Simulation summary

We ran GGA-PBEsol on Al2 As1 Sb1 in R3m, #160 and found that its elastic stiffness constant C$_{13}$ is 33.31 GPa, its elastic stiffness constant C$_{33}$ is 120.2 GPa, its elastic stiffness constant C$_{44}$ is 28.59 GPa, its ν$_{H}$ is 0.272, its Vickers hardness predicted by an empirical model is 4.935 GPa and its polycrystalline longitudinal sound velocity is 5.114 km/s. We ran r²SCAN+D3(BJ) on ZrCr2Se8 in P-3m1 and found that its crystal density is 4.770 g cm⁻³, its mean nearest-neighbor separation is 2.217 Å, its lattice constant a is 7.326 Å, its lattice constant c is 6.193 Å and its ⟨d$_{NN}$⟩ (Cr site, 4-fold coordination) is 2.188 Å. When NbW4Mo5 in P4/mmm is calculated with LDA, the calculated VBM–CBM gap is 0.00 eV. We ran HSE06 on Al1 Ni3 in Cmmm, #65 and found that its average DOS within approximately ±0.2 eV of the Fermi level is 0.424 states/eV per atom, its G$_{VRH}$ is 72.02 GPa, its Young's modulus (Voigt–Reuss–Hill average) is 192.0 GPa, its relative energy vs. the Pm$\bar{3}$m polymorph is 170.0 meV atom⁻¹, its ν$_{H}$ is 0.333 and its polycrystalline longitudinal sound velocity is 6.132 km/s. In the lab, Al1 Ni3 (Pm-3m) shows a Young's modulus of 203.1 GPa (polycrystal, 298 K) and a Poisson's ratio of 0.305 (polycrystal, 298 K). In the lab, Al1 Ni3 (γ', Pm-3m) shows a shear modulus of 77 GPa (polycrystalline average). We ran r²SCAN on Hg1 K4 P2 in R$\bar{3}$m, #166 (biaxially strained by -0.5% in the (11$\bar{2}$0) plane) and found that its atomic volume is 35.5 Å³ per atom. As measured, unstrained Hg1 K4 P2 (R-3m) has a volume of 35.78 Å³/atom (diffraction). When Cu1 Hf1 Li1 Nb1 Sn4 in Pmm2, #25 is calculated with r²SCAN-L, the 589 nm reflectivity is 55.96 %, the index of refraction at 589 nm is 3.575, the optical extinction coefficient at a wavelength of 589 nm is 3.397, the index of refraction at 193 nm is 1.013 and the optical extinction coefficient at a wavelength of 193 nm is 2.578. We ran HSE06+D3 on N9 Sb1 in R$\bar{3}$, #148 and found that its calculated VBM–CBM gap is 3.89 eV. We ran rev-vdW-DF2 on F5 I1 in Cmc2$_{1}$, #36 (biaxially strained by +2% in the (001) plane) and found that its calculated VBM–CBM gap is 4.21 eV. We ran PET-OMAD-S (machine-learned potential) on HfZr7 in Immm (+2.4% biaxial strain in the (100) plane) and found that its atomic volume is 22.8 Å³ per atom. We ran GGA-PBEsol on Al6VCrMn8 in I4/mmm (remark: doubtful) and found that its atomic volume is 12.0 Å³ per atom. When Cd3 Pb3 S1 Se5 in P3m1, #156 is calculated with LDA, the calculated minimum direct band gap is 0.875 eV. When Cr1 Ir7 in Fm$\bar{3}$m, #225 (biaxially strained by -1.5% in the (111) plane) is calculated with PBEsol+SOC, the total magnetic moment per atom is 0.14 μB/atom. We ran r²SCAN on O5 Pr2 S2 Zr2 in I4/mmm, #139 (biaxially strained by +3% in the (001) plane) and found that its largest atomic spin magnetic moment is 1.860 μ_B and its average in-plane stress (tensile positive) is 6.189 GPa. When Hf3O in R32 is calculated with MACE-MPA-0 (machine-learned potential), the atomic volume is 17.2 Å³ per atom. We ran r²SCAN on Al3 As1 In3 P2 Sb3 in P1, #1 and found that its atomic volume is 27.7 Å³ per atom. We ran HSE06 on Au1 La1 Se2 in Pc, #7 and found that its calculated VBM–CBM gap is 2.48 eV. We ran GGA-PBEsol on TiZr3Co4 in Pmmm and found that its crystal density is 7.858 g cm⁻³, its mean nearest-neighbor separation is 2.590 Å, its lattice constant a is 3.042 Å, its length of lattice vector b is 4.330 Å, its lattice constant c is 8.939 Å and its ⟨d$_{NN}$⟩ (Ti site, 8-fold coordination) is 2.568 Å. We ran HSE06 on brannerite-type ZnV$_{2}$O$_{6}$ (uniaxially strained by -1% along [001]) and found that its calculated minimum direct band gap is 3.643 eV and its direction-averaged hole mass m$_{h}$ (harmonic mean) is 1.202 m₀. Measurements on unstrained ZnV2O6 (C2/m) find a smallest direct gap of 2.6 eV (powder, diffuse reflectance). When L12 CrPd3 in Pm-3m (+1.6% biaxial strain in the (001) plane) is calculated with r²SCAN+rVV10, the average DOS within approximately ±0.4 eV of the Fermi level is 1.090 states/eV per atom, the largest atomic spin magnetic moment is 3.548 μ_B, the elastic strain energy is 3.415 meV atom⁻¹ and the average in-plane stress (tensile positive) is 2.282 GPa. We ran r²SCAN on Zr4FeN2 in Cmcm (spins alternating (001) planes) (remark: doubtful) and found that its largest atomic spin magnetic moment is 1.362 μ_B. We ran MACE-MPA-0 (machine-learned potential) on Cu4 Ga3 Sn3 in P3m1, #156 and found that its formation enthalpy is -0.03 eV per atom. We ran r²SCAN on B2 ZnY and found that its elastic stiffness constant C$_{44}$ is 50.10 GPa, its ν$_{H}$ is 0.253, its polycrystalline longitudinal sound velocity is 4.554 km/s, its polycrystalline transverse sound velocity is 2.619 km/s and its Debye temperature derived from elastic moduli is 306.1 K. In experiments on it, the C44 is 47.3 GPa (single crystal, single-crystal measurement) and the Debye temperature is 306.8 K (single crystal, from elastic constants, single-crystal elastic constants). We ran r²SCAN on Pd3Au2Ga2 in C2/m (-2% uniaxial strain along [001]) (remark: doubtful: the cells may differ in a second way, such as a distortion that only some of them made, so their differences needn't come from the stated change) and found that its average transverse strain is 1.417 %. We ran r²SCAN on KNaMnCl6 in P312 and found that its total magnetic moment per atom is 0.33 μB/atom. When B1 Os6 Si2 in P$\bar{6}$2m, #189 (in the Fe$_{6}$BSi$_{2}$ lattice) is calculated with PET-OMat-S (machine-learned potential), the elastic stiffness constant C$_{11}$ is 881.2 GPa, the elastic stiffness constant C$_{12}$ is 768.3 GPa, the elastic stiffness constant C$_{13}$ is 744.5 GPa, the elastic stiffness constant C$_{33}$ is 493.5 GPa and the elastic stiffness constant C$_{44}$ is 369.2 GPa. We ran r²SCAN on C4 Nb4 Zr1 in I4/m, #87 (in the Hf$_{4}$ZrC$_{4}$ lattice) and found that its mean nearest-neighbor separation is 2.141 Å and its ⟨d$_{NN}$⟩ (Nb site, 5-fold coordination) is 2.285 Å. We ran HSE06 on C$_{10}$H$_{8}$Br$_{2}$F$_{2}$Sb$_{2}$Ni in P$\bar{1}$, #2 (in the C$_{10}$H$_{8}$Br$_{2}$F$_{2}$Sb$_{2}$Pt lattice) and found that its total magnetic moment per atom is 0.08 μB/atom. We ran HSE06 on Ag9 Ni1 Ta2 in I4/mmm, #139 (56% unlike-species pairs, I4/mmm ordering) and found that its average DOS within approximately ±0.4 eV of the Fermi level is 0.354 states/eV per atom. We ran GGA-PBEsol on Hf2 N4 Ti1 Zr1 in C2/m, #12 (uniaxially strained by -1% along [100]) and found that its calculated VBM–CBM gap is 0.00 eV. We ran SCAN on Sn3S in Pmm2 (+1% biaxial strain in the (001) plane) (remark: doubtful: the k-mesh, or the interpolation on it, may be too coarse) and found that its average DOS within approximately ±0.2 eV of the Fermi level is 0.361 states/eV per atom and its average Fermi velocity is 8.058 10⁵ m/s. We ran GGA-PBEsol on Mg2Hg4SSe5 in P3m1 (-3% biaxial strain in the (0001) plane, other dimensions held) and found that its elastic strain energy is 19.17 meV atom⁻¹ and its average in-plane stress (tensile positive) is -3.913 GPa. When KTaO3 in Pm-3m (+2% biaxial strain in the (110) plane, other dimensions held) is calculated with HSE06, the calculated VBM–CBM gap is 3.35 eV. Experiment gives unstrained KTaO3 (perovskite, Pm-3m) a band gap of 3.5 eV (approximate).